Calculated properties

Experimentally, unstrained HgS (cinnabar, P3121) has a highest zone-centre phonon of 347.6 cm⁻¹ (powder, Raman spectroscopy). Within Stillinger-Weber (force field), wurtzite mercury sulfide (-3.6% uniaxial strain along [11-20]) (remark: without LO-TO splitting) is found to have a highest zone-center phonon frequency of 354 cm⁻¹. GaIn3TeSe3 (#156) was studied in PET-OMat-S+D3(BJ) (machine-learned potential) (remark: without LO-TO splitting), where its highest zone-center phonon frequency equals 245 cm⁻¹. Hg4SeTe3 (P-43m) (-3.6% uniaxial strain along [111], other dimensions held) was studied in SevenNet-0+D3(BJ) (machine-learned potential) (remark: without LO-TO splitting), where its highest zone-center phonon frequency equals 166 cm⁻¹. Within RPBE, platinum monogermanide (#216) (remark: without LO-TO splitting) is found to have a highest zone-center phonon frequency of 212 cm⁻¹. ordered ZnSe0.5Te0.5 (#156) was studied in DFT (PBEsol) (remark: without LO-TO splitting), where its highest zone-center phonon frequency equals 212 cm⁻¹. Within GFN1-xTB (tight binding), CSi2 (#44) (remark: without LO-TO splitting) is found to have a highest zone-center phonon frequency of 616 cm⁻¹. Within PET-OMat-S (machine-learned potential), Ga4NiPdLa2 (#38) (remark: without LO-TO splitting) is found to have a highest zone-center phonon frequency of 232 cm⁻¹. Within PBEsol+D3, ordered Cd0.5Zn0.5F2 (#65) (at 9 GPa) (remark: without LO-TO splitting) is found to have a highest zone-center phonon frequency of 574 cm⁻¹.